Calculated properties

Compound & Symmetry & Case & Functional & Result & lab value \\
\hline
NbVSe$_{4}$ & Cmmm & - & GGA-PBE & ρ$_{calc}$ 5.644 g cm⁻³; mean nearest-neighbor separation 2.510 Å; a 8.756 Å; unit cell dimension b 8.862 Å; cell parameter along the c axis 3.486 Å; average nearest-neighbor distance at the 3-coordinate Se site 2.540 Å & - \\
wurtzite AlP & P63mc & - & GGA-PBE & ρ$_{calc}$ 2.304 g cm⁻³; mean nearest-neighbor separation 2.382 Å; a 3.888 Å; cell parameter along the c axis 6.382 Å; average nearest-neighbor distance at the 4-coordinate P site 2.385 Å & AlP (cubic, F-43m): density = 2.4 g/cm³ (300 K) \\
ZrNbN2 & P4/mmm & - & GGA-PBEsol & ρ$_{calc}$ 7.914 g cm⁻³; mean nearest-neighbor separation 2.231 Å; a 3.156 Å; cell parameter along the c axis 4.470 Å; average nearest-neighbor distance at the 6-coordinate Nb site 2.233 Å & - \\
SnSb$_{2}$O$_{6}$ & R3 & 45% unlike-species pairs, R3 ordering & GGA-PBEsol & ρ$_{calc}$ 5.540 g cm⁻³; mean nearest-neighbor separation 2.040 Å; a 5.626 Å; cell parameter along the c axis 30.06 Å & - \\
lithium aluminate & P3m1 & - & GGA-PBEsol & ρ$_{calc}$ 2.749 g cm⁻³; mean nearest-neighbor separation 1.773 Å; a 3.047 Å; cell parameter along the c axis 4.950 Å; average nearest-neighbor distance at the 4-coordinate Li site 1.907 Å & LiAlO2 (γ, P41212): density = 2.55 g/cm³ \\
germanium & - & - & GGA-PBEsol & ρ$_{calc}$ 5.243 g cm⁻³; mean nearest-neighbor separation 2.463 Å; a 5.688 Å; minimum pair distance r$_{min}$ around Ge sites 2.463 Å & density = 5.33 g/cm³ (300 K, intrinsic), a = 5.66 Å \\
AuIrMn$_{3}$Mo$_{3}$ & Pm & - & LDA & ρ$_{calc}$ 13.12 g cm⁻³; mean nearest-neighbor separation 2.512 Å; a 5.360 Å; unit cell dimension b 4.216 Å; cell parameter along the c axis 5.391 Å; angle between the a and c axes of the conventional cell 119.0 ° & - \\
TaLu$_{2}$Mg & Fm-3m & - & GGA-PBEsol & ρ$_{calc}$ 10.36 g cm⁻³; mean nearest-neighbor separation 3.068 Å; a 7.086 Å; average nearest-neighbor distance at the 8-coordinate Ta site 3.068 Å & - \\
Sc$_{2}$CO & P-6m2 & - & GGA-PBE & ρ$_{calc}$ 3.447 g cm⁻³; mean nearest-neighbor separation 2.201 Å; a 3.812 Å; cell parameter along the c axis 4.513 Å; average nearest-neighbor distance at the 5-coordinate Sc site 2.223 Å & - \\
Sn7Ge & P-43m & +1.5% biaxial strain in the (110) plane & GGA-PBE & ρ$_{calc}$ 5.234 g cm⁻³; mean nearest-neighbor separation 2.805 Å; shortest Sn–X distance (X in the first shell) 2.753 Å; longest Sn bond length in the first coordination shell 2.896 Å; ε$_{zz}$ (z normal to the (110) plane) -0.926 % & - \\
CuMnCa$_{2}$O$_{6}$ & P4/mmm & - & GGA-PBEsol & ρ$_{calc}$ 4.693 g cm⁻³; mean nearest-neighbor separation 2.001 Å; a 5.285 Å; cell parameter along the c axis 3.732 Å; average nearest-neighbor distance at the 6-coordinate Cu site 1.897 Å & - \\
ordered PbGe$_{0.5}$Si$_{0.5}$ & C222 & - & GGA-PBEsol & ρ$_{calc}$ 8.848 g cm⁻³; mean nearest-neighbor separation 2.871 Å; a 3.119 Å; unit cell dimension b 7.872 Å; cell parameter along the c axis 7.873 Å; average nearest-neighbor distance at the 6-coordinate Pb site 2.967 Å & - \\
PtMnP & P-62m & - & GGA-PBE & ρ$_{calc}$ 10.86 g cm⁻³; mean nearest-neighbor separation 2.375 Å; a 6.321 Å; cell parameter along the c axis 3.725 Å; average nearest-neighbor distance at the 4-coordinate Pt site 2.430 Å & - \\
W3NbS4Te4 & P3m1 & - & r2SCAN+D3(BJ) & ρ$_{calc}$ 8.201 g cm⁻³; mean nearest-neighbor separation 2.536 Å; a 3.382 Å; cell parameter along the c axis 26.22 Å; average nearest-neighbor distance at the 6-coordinate Nb site 2.612 Å & - \\
Ti2Rh & I4/mcm & - & r²SCAN & ρ$_{calc}$ 6.656 g cm⁻³; mean nearest-neighbor separation 2.625 Å; a 6.038 Å; cell parameter along the c axis 5.437 Å; average nearest-neighbor distance at the 15-coordinate Ti site 3.051 Å & Ti2Rh (phase not stated): density = 6.76 g/cm³ \\
NbSi$_{4}$C$_{5}$ & R3m & - & GGA-PBE & ρ$_{calc}$ 3.920 g cm⁻³; mean nearest-neighbor separation 1.920 Å; a 3.135 Å; cell parameter along the c axis 39.62 Å; average nearest-neighbor distance at the 4-coordinate Nb site 2.080 Å & - \\
Zn$_{3}$Pt$_{2}$ & P6$_{3}$/mmc & - & GGA-PBEsol & ρ$_{calc}$ 11.57 g cm⁻³; mean nearest-neighbor separation 2.537 Å; a 3.950 Å; cell parameter along the c axis 12.45 Å; average distance from the Zn site to the atoms in its nearest-neighbour shell 2.771 Å & - \\
rutile-type ruthenium dioxide & - & - & GGA-PBEsol & ρ$_{calc}$ 7.191 g cm⁻³; mean nearest-neighbor separation 1.931 Å; a 4.461 Å; cell parameter along the c axis 3.088 Å; average nearest-neighbor distance at the 6-coordinate Ru site 1.957 Å & density = 6.97 g/cm³ (rutile), a = 4.491, c = 3.106 Å (tetragonal) \\
Au$_{4}$NBr & P-43m & - & GGA-PBEsol & ρ$_{calc}$ 11.07 g cm⁻³; mean nearest-neighbor separation 2.059 Å; a 5.096 Å; average distance from the Au site to the atoms in its nearest-neighbour shell 1.986 Å & - \\
InB$_{3}$N$_{4}$ & P-6m2 & - & rVV10 & ρ$_{calc}$ 3.328 g cm⁻³; mean nearest-neighbor separation 1.716 Å; a 2.971 Å; cell parameter along the c axis 13.27 Å; average nearest-neighbor distance at the 3-coordinate In site 1.716 Å & - \\
InB2Sb3 & P3m1 & at 1.5 GPa & r²SCAN & ρ$_{calc}$ 6.074 g cm⁻³; mean nearest-neighbor separation 2.362 Å; average nearest-neighbor distance at the 4-coordinate B site 2.230 Å & - \\
Bi$_{4}$O$_{3}$S$_{3}$ & P2/m & - & r²SCAN & ρ$_{calc}$ 7.825 g cm⁻³; mean nearest-neighbor separation 2.493 Å; a 6.843 Å; unit cell dimension b 3.701 Å; cell parameter along the c axis 8.341 Å; angle between the a and c axes of the conventional cell 100.0 ° & - \\
ordered InSb$_{0.25}$As$_{0.75}$ & Cmmm & - & GGA-PBE & ρ$_{calc}$ 6.660 g cm⁻³; mean nearest-neighbor separation 2.884 Å; a 8.342 Å; unit cell dimension b 11.73 Å; cell parameter along the c axis 4.105 Å; average nearest-neighbor distance at the 6-coordinate Sb site 3.020 Å & - \\
platinum ditelluride & P-3m1 & - & GGA-PBE & ρ$_{calc}$ 9.688 g cm⁻³; mean nearest-neighbor separation 2.721 Å; a 4.082 Å; cell parameter along the c axis 5.348 Å; average nearest-neighbor distance at the 6-coordinate Pt site 2.721 Å & density = 9.8 g/cm³ (CdI2 type, single crystal, slightly Pt-deficient, trace S, hydrostatic weighing), a = 4.02, c = 5.21 Å (CdI2 type (C6)) \\
Zr$_{2}$ScNaO$_{6}$ & P4/mmm & - & GGA-PBEsol & ρ$_{calc}$ 4.366 g cm⁻³; mean nearest-neighbor separation 2.173 Å; a 4.005 Å; cell parameter along the c axis 8.213 Å; average nearest-neighbor distance at the 12-coordinate Sc site 2.666 Å & - \\
potassium hexachlorostannate & Fm-3m & - & LDA & ρ$_{calc}$ 3.025 g cm⁻³; mean nearest-neighbor separation 2.642 Å; a 9.653 Å; average nearest-neighbor distance at the 6-coordinate Sn site 2.421 Å & density = 2.71 g/cm³ (cubic), a = 9.99 Å (K2PtCl6 type (J1_1)) \\
PbO-type iron telluride & - & - & rev-vdW-DF2 & ρ$_{calc}$ 7.204 g cm⁻³; mean nearest-neighbor separation 2.566 Å; a 3.618 Å; cell parameter along the c axis 6.463 Å; average nearest-neighbor distance at the 4-coordinate Te site 2.573 Å & density = 6.8 g/cm³, a = 3.82, c = 6.29 Å (295 K, powder X-ray diffraction) \\
B1 barium oxide & - & - & GGA-PBE & ρ$_{calc}$ 5.887 g cm⁻³; mean nearest-neighbor separation 2.786 Å; a 5.572 Å; average nearest-neighbor distance at the 6-coordinate Ba site 2.786 Å & density = 5.992 g/cm³ (cubic, single crystal, 298 K), a = 5.52 Å (sodium chloride structure, 298 K) \\
copper metasilicate & R32 & - & GGA-PBEsol & ρ$_{calc}$ 5.300 g cm⁻³; mean nearest-neighbor separation 1.829 Å; a 4.867 Å; cell parameter along the c axis 12.79 Å; average nearest-neighbor distance at the 3-coordinate Cu site 1.948 Å & - \\
silica & P1 & - & GGA-PBE & ρ$_{calc}$ 1.903 g cm⁻³; mean nearest-neighbor separation 1.628 Å; a 4.960 Å; unit cell dimension b 7.138 Å; cell parameter along the c axis 7.148 Å; minimum pair distance r$_{min}$ around Si sites 1.617 Å & density = 2.281 g/cm³ (α-tridymite, triclinic (pseudo-orthorhombic)) \\
Cu$_{2}$LiRbTe$_{2}$ & P-3m1 & - & GGA-PBE & ρ$_{calc}$ 5.268 g cm⁻³; mean nearest-neighbor separation 2.845 Å; a 4.439 Å; cell parameter along the c axis 8.768 Å; average nearest-neighbor distance at the 6-coordinate Rb site 3.658 Å & - \\
Pb$_{2}$CuZr & P4/nmm & - & GGA-PBEsol & ρ$_{calc}$ 11.22 g cm⁻³; mean nearest-neighbor separation 2.860 Å; a 4.311 Å; cell parameter along the c axis 9.066 Å; average distance from the Pb site to the atoms in its nearest-neighbour shell 3.000 Å & - \\